Calculated properties

At the HSE06 level, Pt5Au (Cmmm) shows an average volume per atom of 15.5 Å^3/atom.
At the r²SCAN level, MgTiCu2Ga2 (P-3m1) shows an average volume per atom of 15.1 Å^3/atom.
According to mBEEF, RuGa2 (Fddd) (at 3 GPa) has an average volume per atom of 13.6 Å^3/atom.
According to HSE06, WCoNiSi3 (Pmm2) has an average volume per atom of 13.4 Å^3/atom.
At the vdW-DF level, LiYAuIn (F-43m) shows an average volume per atom of 21.0 Å^3/atom.
At the r2SCAN+D3(BJ) level, BiInSb2Se6 (R3m) shows an average volume per atom of 27.1 Å^3/atom.
According to BEEF-vdW, Mg6IrRh2 (P-3m1) has an average volume per atom of 17.1 Å^3/atom.
At the LDA level, MgYAg2Si2 (P-3m1) shows an average volume per atom of 17.7 Å^3/atom.
At the r²SCAN level, RbKPtH2 (R3m) shows an average volume per atom of 26.8 Å^3/atom.
According to PET-OMat-S (machine-learned potential), NbV3Au3 (P6mm) (remark: not the ground state) has an average volume per atom of 17.0 Å^3/atom.
Experiment gives TaNi2 (I4/mmm) a volume of 13.11 Å³/atom (diffraction). According to GGA-PBEsol, TaNi2 (Cmmm) has an average volume per atom of 12.7 Å^3/atom.
At the r²SCAN level, Rh2PdSb (I4/mmm) shows an average volume per atom of 15.4 Å^3/atom.